Calculations on Cu2WO6 (P1) with r2SCAN yield a D_calc of 6.17 g/cm^3, an energy relative to competing phases of 117 meV/atom and a cohesive energy per atom of 4.90 eV atom⁻¹.
Calculations on Ti3WN6 (Ia-3) with r2SCAN yield a magnetic moment of 0.00 Bohr magnetons per atom.
Calculations on La2Co2S5 (Cmc21) with r2SCAN+rVV10 yield a volume per atom of 20.3 Å3/atom.
Calculations on PbTiO4 (Pbca) with r2SCAN+rVV10 yield a D_calc of 7.35 g/cm^3, an energy relative to competing phases of 14 meV/atom and a cohesive energy per atom of 5.43 eV atom⁻¹.
With r2SCAN+rVV10, we obtain for MgNi2Bi (P3) (remark: the magnetic order is undecided) a magnetic moment of 0.15 Bohr magnetons per atom.
With r2SCAN, we obtain for Zn2HfGeO6 (P4_2/mcm) a ΔHf of -2.08 eV atom⁻¹.
Calculations on Cr2Se3S (Pm) with r2SCAN+rVV10 yield a max. atomic moment of 2.53 μ_B, a μ_0M_s of 0.45 T, a modulus of the electron spin polarization P(EF) of 51 % and a lowest energy among non-FM spin configurations, referenced to FM of 9 meV per magnetic atom.
With r2SCAN, we obtain for Mg4In2O6(O2) (P-1) a calculated Eg^dir of 3.53 eV.
Experiment gives CrVO4 (Cmcm) an optical gap of 2.62 eV (from a Tauc plot for direct transitions, at room temperature, by optical absorption, on a pressed polycrystalline pellet). Calculations on CrVO4 (Cc) with r2SCANh yield a calculated band gap Eg of 1.81 eV.
Calculations on La5Fe2Nb2Si2N7 (I4/mmm) (double counting: fixed, bands: r2scan, kelvin: 600) with r2SCAN+DMFT at 600 K with a fixed double counting, paramagnetic yield a paramagnetic DMFT band gap of 0.0 eV, a maximum persistent local moment μ_loc (one Cartesian component, paramagnetic DMFT) of 0.90 μ_B and a max. local √⟨m_z²⟩ (DMFT) of 1.94 μ_B.
With r2SCAN, we obtain for PdGa2O3 (P3) a D_calc of 7.57 g/cm^3, an energy relative to competing phases of 82 meV/atom, a cohesive energy per atom of 4.71 eV atom⁻¹ and a D(EF) of 0.27 per eV per atom.
With r2SCAN, we obtain for lithium hexahydridoplatinate(IV) (Fm-3m) a magnetic moment of 0.00 Bohr magnetons per atom.